First-principles data

WNi$_6$In (#123); PET-OMat-S (machine-learned potential); average volume per atom 12.4 Å³ per atom
Ni$_3$Ga (#139); r2SCAN; average volume per atom 11.1 Å³ per atom
LiTaRuPb (#216); SCAN; average volume per atom 15.9 Å³ per atom
Zr$_2$N$_2$O (#139); PET-MAD-S 1.6 (machine-learned potential); average volume per atom 17.8 Å³ per atom
MnCo$_2$Al$_4$ (#166); HSE06 (remark: not the ground state); average volume per atom 13.3 Å³ per atom
CdPbS$_2$ (#123); PBEsol; average volume per atom 22.7 Å³ per atom
2H-BaNiO3 (P63/mmc), +1% biaxial strain in the (0001) plane; PET-OMAD-S (machine-learned potential); average volume per atom 13.2 Å³ per atom; vs expt.: unstrained BaNiO3 (P63/mmc): volume 13.20 Å³/atom (diffraction)
TaNb3C4 (I4/mmm); PBEsol; average volume per atom 11.0 Å³ per atom
Al2In (C2/m); r2SCAN; average volume per atom 19.7 Å³ per atom
CdSnTe2 (R-3m); rSCAN; average volume per atom 30.1 Å³ per atom
ordered Ge$_{1.5}$Si$_{1.5}$C (#25), under an applied pressure of 4.5 GPa; r2SCAN; average volume per atom 15.3 Å³ per atom
RbAgSi$_2$ (#123); AM05; average volume per atom 47.0 Å³ per atom
KBiTi2O6 (P4mm); MACE-MPA-0+D3(BJ) (machine-learned potential); average volume per atom 12.5 Å³ per atom
AgAlSSe (#24); r2SCAN; average volume per atom 22.8 Å³ per atom
Sn$_2$BiSbSe$_5$ (#160); rVV10; average volume per atom 29.7 Å³ per atom
SrAuPtSi2 (I-4m2); HSE06; average volume per atom 19.1 Å³ per atom